How well do first-principles methods describe C9H7N3OS (P-1)?

Volume
- calculated, rVV10: 10.4 Å³/atom
- calculated, r2SCAN+D3(BJ): 10.36 Å³/atom
- calculated, SevenNet-0+D3(BJ) (machine-learned potential): 10.72 Å³/atom
- calculated, r2SCAN+rVV10: 10.24 Å³/atom
- calculated, HSE06+D3: 10.69 Å³/atom
- lab: 10.97 Å³/atom (298 K, diffraction)